Task: estimate the GGA-PBEsol result for the zirconium tantalum carbide Zr2Ta5C7 [No. 12] (ε_[001] = -1.6%, uniaxial).
Answer: average DOS within approximately ±0.4 eV of the Fermi level 0.287 states/eV per atom, E_strain 5.300 meV atom⁻¹ and uniaxial stress σ (positive in tension) -9.472 GPa

Q: What does PET-OMat-S+D3(BJ) (machine-learned potential) give for W2Mo2Se5Te3 [No. 156] (+3.6% [11-20]/[1-100] shear strain)?
A: The E_strain is 4.985 meV atom⁻¹ and the shear stress is 2.117 GPa.

Task: estimate the PW91 result for mercury thiogallate [No. 39] (remark: doubtful).
Answer: direction-averaged hole mass mh (harmonic mean) 0.949 m_0

Q: What does GGA-PBE give for the yttrium nickel boride Y3NiB7 [No. 63]?
A: The magnetization M is 0.00 μB/atom.

Q: What does GGA-PBE give for the gadolinium cobalt silicide GdCo2Si2 [No. 139] (ε_[001] = -2.4%, uniaxial)?
A: The average transverse strain is 0.739 %.

Q: What does GGA-PBEsol give for Sn2SiGeO8 [No. 47] (+1% biaxial strain parallel to (001))?
A: The longest center-to-vertex distance in the Sn coordination polyhedron is 2.074 Å and the εzz (z normal to the (001) plane) is -0.367 %.

Task: estimate the GGA-PBE result for SrHfO3 [Imma] (+1.5% biaxial strain in the (001) plane).
Answer: V/N 14.3 Å^3/atom

Task: estimate the GGA-PBEsol result for AlGaN2 [P4/mmm] (on the lattice of ScGaN2).
Answer: isotropic shear modulus μ (Hill approximation) 87.13 GPa, E_Hill 207.3 GPa, C11 327.0 GPa, C12 -83.17 GPa, C13 96.51 GPa and C33 130.6 GPa

Q: What does rSCAN give for TlI [Fm-3m] (remark: doubtful: it includes the strain energy of another functional's geometry)?
A: The enthalpy of formation is -0.86 eV per atom.
Experiment gives TlI (Cmcm) a formation enthalpy of -123.8 kJ/mol (298 K).

Task: estimate the PBE+D3(BJ) result for demicheleite-(Br) (bismuth sulfobromide).
Answer: V/N 26.8 Å^3/atom
In experiments on it, the volume is 26.00 Å³/atom (diffraction).

Q: What does HSE give for InAlN2 [P-4m2]?
A: The calculated Eg^dir is 2.268 eV.
In the lab, Al0.5In0.5N (alloy, wurtzite, P63mc) shows an optical gap of 2.56 eV (film, sputtered on sapphire, degenerate n-type 10^20-10^21 cm-3, Burstein-Moss shifted).

Task: estimate the GGA-PBE result for PtNi3 [Pmmm].
Answer: magnetization M 0.56 μB/atom
Measurements on Ni0.75Pt0.25 (alloy) find a saturation moment per atom of 0.44 μB.

Task: estimate the PET-OMat-S (machine-learned potential) result for SnGe2Te3 [No. 123].
Answer: V/N 29.1 Å^3/atom

Q: What does HSE06@PBE give for the hafnium zirconium tin oxide HfZrSnO6 [No. 156] (pressurized to 7.5 GPa)?
A: The calculated E_gap is 4.21 eV.

Task: estimate the HSE06@PBE result for the sodium lithium arsenide Na3Li3As2 [No. 156].
Answer: calculated Eg^dir 1.305 eV

Task: estimate the GGA-PBEsol result for an atomically thin sheet of titanium molybdenum telluride TiMoTe4.
Answer: average DOS within approximately ±0.2 eV of the Fermi level 0.638 states/eV per atom

Task: estimate the GGA-PBEsol result for the calcium zinc oxide Ca3ZnO4 [No. 123].
Answer: C33 236.7 GPa, C44 75.43 GPa, VRH Poisson's ratio 0.238, polycrystalline longitudinal sound velocity 7.390 km s⁻¹, polycrystalline shear wave velocity 4.331 km s⁻¹ and θD from the mean sound velocity 613.6 K

Task: estimate the r²SCAN result for the hafnium vanadium titanium silicide HfV2TiSi8 [No. 8] (-0.5% biaxial strain parallel to (001)).
Answer: V/N 14.0 Å^3/atom

Task: estimate the WC result for iron [No. 229] (-0.8% biaxial strain parallel to (001)).
Answer: average DOS within approximately ±0.2 eV of the Fermi level 0.923 states/eV per atom, mean carrier speed at the Fermi energy 4.429 10⁵ m/s, spin polarization near EF 37.58 % and largest atomic spin magnetic moment 2.027 μB
Measurements on unstrained Fe (α, Im-3m) find an ordered moment of 2.175 μB (for Fe, 300 K, spin moment).

Task: estimate the GGA-PBEsol result for Si2CN4 [No. 41] ((001) in-plane biaxial strain of +2.4%, no out-of-plane cell relaxation).
Answer: avg. in-plane stress (+ = tension) 10.15 GPa

Task: estimate the GGA-PBEsol result for an atomically thin sheet of Mo3S5Te (under an in-plane biaxial strain of +0.5%).
Answer: average nearest-neighbor distance 2.428 Å, thickness between the outermost atoms 3.486 Å, shortest bond length from Te to its first coordination sphere 2.701 Å and longest center-to-vertex distance in the Te coordination polyhedron 2.701 Å

Q: What does GW (G0W0@PBE) give for the magnesium zinc oxide Mg2ZnO3 [No. 164] (ε_[0001] = +1.6%, uniaxial)?
A: The calculated E_gap is 5.07 eV.

Task: estimate the GGA-PBEsol result for Sr3TiRuO7 [I4mm] (-3% biaxial strain in the (110) plane) (remark: doubtful).
Answer: largest atomic spin magnetic moment 0.165 μB and E_strain 22.57 meV atom⁻¹

Q: What does GGA-PBE give for antiperovskite Ca3SbN?
A: The wavenumber of the lowest-lying optical phonon at the Brillouin zone centre (negative if imaginary) is 105.6 cm-1.

Task: estimate the PET-OMAD-S (machine-learned potential) result for the tantalum niobium carbide TaNb5C6 [No. 25].
Answer: enthalpy of formation -0.26 eV per atom

Task: estimate the GGA-PBE result for the lead hafnium tin oxide Pb2HfSnO6 [No. 25] (remark: doubtful).
Answer: direction-averaged hole mass mh (harmonic mean) 0.679 m_0

Task: estimate the GGA-PBEsol result for the strontium bismuth oxide SrBi2O6 [No. 162] (remark: without LO-TO splitting).
Answer: highest phonon wavenumber at q = 0 (without LO–TO splitting) 559 cm-1

Task: estimate the GGA-PBEsol result for CaCeFe2O6 [R32] (at 2 GPa).
Answer: lattice parameter a 5.359 Å, c 12.69 Å, ρ 6.124 g/cc and average nearest-neighbor distance 1.987 Å

Task: estimate the PBEsol+D3(BJ) result for the magnesium indium aluminum oxide MgInAlO4 [No. 160] (remark: doubtful: it includes the strain energy of another functional's geometry).
Answer: enthalpy of formation -2.52 eV per atom

Task: estimate the PBEsol+D3(BJ) result for SnSiO4 [Cmmm].
Answer: calculated Eg^dir 2.098 eV

Q: What does GGA-PBEsol give for Al4As3Sb [R3m] (at 2 GPa)?
A: The calculated Eg^dir is 0.668 eV.

Task: estimate the r²SCAN result for Pb3ZrTi2O9 [Cmmm] (remark: doubtful).
Answer: conduction-band effective mass 0.75 m_0